{"formula": "Hf4SnS9Se", "sg": "P3m1", "case": "at 8 GPa", "xc": "r2SCAN+D3(BJ)", "cell volume per atom [Å3/atom]": 19.6}
{"formula": "Heusler CeAu2In", "xc": "SevenNet-0 (machine-learned potential)", "cell volume per atom [Å3/atom]": 22.7, "experiment": "volume 22.28 Å³/atom (diffraction)"}
{"formula": "Cd3ZnS2Te2", "sg": "R3m", "case": "-0.5% isotropic strain within the (0001) plane", "xc": "Stillinger-Weber (force field)", "cell volume per atom [Å3/atom]": 27.6}
{"formula": "Ni4CuAl3", "sg": "P4/mmm", "xc": "r²SCAN", "cell volume per atom [Å3/atom]": 11.5}
{"formula": "TiFe2Al", "sg": "P4/mmm", "xc": "r²SCAN", "cell volume per atom [Å3/atom]": 12.2}
{"formula": "Sr2IrO4 (distrontium iridium tetroxide)", "sg": "P4/mmm", "xc": "PBEsol", "cell volume per atom [Å3/atom]": 16.0, "experiment": "Sr2IrO4 (I41/acd): volume 13.89 Å³/atom (diffraction)"}
{"formula": "LaO2", "sg": "Fm-3m", "xc": "HSE06", "cell volume per atom [Å3/atom]": 15.6}
{"formula": "COS (carbonyl sulphide)", "sg": "R3m", "case": "pressurized to 2 GPa", "xc": "optPBE-vdW", "cell volume per atom [Å3/atom]": 18.2}
{"formula": "RuInSe4", "sg": "P21/c", "xc": "r²SCAN", "cell volume per atom [Å3/atom]": 22.0}
{"formula": "BeHg4Se3S2", "sg": "Imm2", "case": "pressurized to 1 GPa", "xc": "SG4", "cell volume per atom [Å3/atom]": 24.3}
{"formula": "Ni2W2Si3Ge", "sg": "P4mm", "xc": "r²SCAN", "cell volume per atom [Å3/atom]": 13.0}
{"formula": "Ga4SbAs3", "sg": "P63mc", "xc": "LAK", "cell volume per atom [Å3/atom]": 25.5}
{"formula": "Fe10Ga5Si", "sg": "Immm", "xc": "PET-OMat-S (machine-learned potential)", "remark": "doubtful: it relaxed to a cell whose proportions differ from the given one's by over 8%", "cell volume per atom [Å3/atom]": 12.2}
{"formula": "In2AlGa2P4As", "sg": "Cm", "case": "uniaxial strain ε = +1.2% along [100]", "xc": "HSE06", "cell volume per atom [Å3/atom]": 23.0}
{"formula": "C3H6N10O3", "sg": "P1", "case": "pressurized to 6 GPa", "xc": "rVV10", "cell volume per atom [Å3/atom]": 7.9, "experiment": "C3H6N10O3 (P1) at ambient pressure: volume 9.53 Å³/atom (296 K, diffraction)"}
{"formula": "CsNiBr3 (caesium nickel bromide)", "sg": "P63/mmc", "xc": "PBEsol", "cell volume per atom [Å3/atom]": 29.4, "experiment": "volume 29.66 Å³/atom (100 K, diffraction)"}
{"formula": "MnNiV2O7", "sg": "C2", "case": "uniaxial strain ε = -3% along [001]", "xc": "PBEsol", "remark": "not the ground state", "cell volume per atom [Å3/atom]": 11.6}
{"formula": "ceria (ceric oxide)", "xc": "r²SCAN", "cell volume per atom [Å3/atom]": 13.4, "experiment": "volume 13.18 Å³/atom (298 K, diffraction)"}
{"formula": "Ti2PSb", "sg": "P63/mmc", "xc": "r²SCAN", "cell volume per atom [Å3/atom]": 18.0}
{"formula": "stannite-type Cu2HgSiTe4", "case": "pressurized to 1 GPa", "xc": "HSE06", "cell volume per atom [Å3/atom]": 27.7}
{"formula": "pyrite-type palladium diselenide", "xc": "r²SCAN", "cell volume per atom [Å3/atom]": 20.2, "experiment": "PdSe2 (Pbca): volume 21.20 Å³/atom (diffraction)"}
{"formula": "CoPdAu2Sn4", "sg": "C2/m", "case": "-0.8% isotropic strain within the (100) plane", "xc": "SevenNet-l3i5 (machine-learned potential)", "cell volume per atom [Å3/atom]": 20.9}
{"formula": "Pd7Pb", "sg": "Fm-3m", "case": "pressurized to 8 GPa", "xc": "GFN1-xTB (tight binding)", "cell volume per atom [Å3/atom]": 15.6}
{"formula": "Co7Sn", "sg": "Fm-3m", "case": "uniaxial strain ε = +2.4% along [110]", "xc": "PBEsol", "cell volume per atom [Å3/atom]": 11.5}